Calculated properties

In the lab, unstrained Cu2Sn0.5Si0.5S3 (alloy, Cc) shows a band gap of 1.4 eV. hybrid DFT (HSE06) predicts that ordered Cu₂Sn₀.₅Si₀.₅S₃ (Cm, monoclinic) (-3.6% (001) biaxial strain) has a calculated Eg^dir of 1.498 eV, a total energy per atom referenced to zero strain of 22.05 meV per atom and an average of the two in-plane principal stresses (tension taken as positive) of -5.312 GPa.

SevenNet-l3i5 (machine-learned potential) gives LaSc₄ (I4/mmm, tetragonal) (-1.2% uniaxial deformation along [001]) a cell volume per atom of 26.5 Å^3/atom.

hybrid DFT (HSE06) predicts that CuHg₂GaTe₃S (Cm, monoclinic) (+3.6% (001) biaxial strain) has a calculated E_gap of 0.72 eV.

r²SCAN+D3(BJ)-ATM+SOC gives Y₂ZnAl₃ (P6₃/mmc, hexagonal) a cell volume per atom of 19.6 Å^3/atom.

hybrid DFT (HSE06) gives Sc₃Os₃Ge₂Si (P6̄2m, hexagonal) (remark: doubtful: it includes the strain energy of another functional's geometry) an E_f of -0.92 eV/atom.

DFT (PBEsol) gives NaLaHfSnO₆ (R3, rhombohedral) (remark: doubtful) a hole effective mass mh* harmonically averaged over directions of 1.554 m0.

rev-vdW-DF2 predicts that NbRh₇ (Fm3̄m, cubic) has a cell volume per atom of 14.2 Å^3/atom.

Measurements on unstrained MgMoN2 (P63/mmc) find a volume of 9.68 Å³/atom (298 K, diffraction). AM05 predicts that MgMoN2 (P63/mmc) (-3% biaxial strain in the (10-10) plane) has a cell volume per atom of 9.2 Å^3/atom.